Crystal & Space group & System & Method & Remark & Result & measured \\
\hline
MoO$_{4}$Rb$_{2}$ & No. 12 & +2.25% uniaxial strain along [100] & DFT (PBE) & doubtful & electron effective mass m* 2.15 m_e & - \\
Mn3Se2 & P4mm & +4.5% shear strain between [100] and [001] & DFT (PBE) & - & magnetization M 1.2 μB per atom & - \\
ZnMg$_3$O$_4$ & No. 166 & (0001) plane strained biaxially by -1% & DFT (PBE) & - & lattice parameter along the a axis 2.992 Å; cell parameter along the c axis 29.68 Å; volumetric mass density 4.380 g/cm^3; nearest-neighbor distance averaged over all atoms 2.115 Å; shortest O–neighbor distance in the first coordination shell 2.102 Å; distance from oxygen to the furthest atom in its first coordination sphere 2.157 Å & - \\
BiY$_2$SbO$_7$ & No. 74 & - & MACE-MPA-0 (machine-learned potential) & - & lowest Γ-point phonon frequency excluding acoustic modes (imaginary reported as negative) -67.37 cm^-1 & - \\
PbCdO$_2$ & - & free-standing 2D crystal, -2% in-plane biaxial strain & rev-vdW-DF2 & doubtful & IP 4.2 eV & - \\
wurtzite GaAs & P63mc & - & GFN1-xTB (tight binding) & - & average volume per atom 24 Å³/atom & GaAs (F-43m): volume 22.59 Å³/atom (diffraction) \\
SnSiO4 & P2 & +1.2% biaxial strain in the (100) plane & DFT (PBEsol) & - & average volume per atom 14 Å³/atom & - \\
LuY$_3$O$_6$ & No. 146 & - & DFT (PBE) & doubtful & hole eff. mass (directional harmonic avg.) 2.022 m_e & - \\
AgGa2 & R-3m & - & DFT (PBE) & - & ΔE$_f$ 0.0 eV atom⁻¹ & - \\
Mg$_2$SSe & No. 123 & - & DFT (PBEsol) & without LO-TO splitting & top zone-centre optical mode 265 cm^-1 & - \\
RuPbO$_3$ & No. 140 & - & SevenNet-l3i5 (machine-learned potential) & - & ΔE$_f$ -0.9 eV atom⁻¹ & - \\
ZrMnO$_3$ & No. 148 & ε_[1$\bar{1}$00] = +1.6%, uniaxial & PET-OMat-S (machine-learned potential) & - & elastic strain energy 1.605 meV atom⁻¹; uniaxial tensile stress (negative in compression) 2.551 GPa & - \\
Cs$_2$Sb$_2$Fe$_2$O$_7$ & No. 164 & - & PBE+U & - & magnetization M 0.0 μB per atom & - \\
Sr2HfZrO6 & I4/m & - & DFT (PBEsol) & - & average volume per atom 14 Å³/atom & - \\
In$_2$Mg$_3$GeO$_8$ & No. 8 & - & mBJ & doubtful & hole eff. mass (directional harmonic avg.) 4.787 m_e & - \\
inverse Heusler Mn2CoGe & F-43m & - & DFT (PBE) & doubtful & magnetization M 0.8 μB per atom & saturation moment per atom 0.7475 μB (polycrystal, 5 K, SQUID) \\